Calculated properties

crystal  space group  functional  remark  highest optical phonon frequency at Γ [cm^-1]  measured
ordered CsRb1.5K0.5TaO4  R3  PBE0  without LO-TO splitting  854  -
wurtzite magnesium monoxide  P63mc  r²SCAN  without LO-TO splitting  540  MgO (rocksalt, Fm-3m): highest zone-centre phonon 396 cm⁻¹ (single crystal, 300 K, infrared spectroscopic ellipsometry)
WO3  Pbcn  r2SCAN+U  without LO-TO splitting  1078  -
Cs3Sc(PO4)2  P-3m1  r²SCAN  without LO-TO splitting  1093  -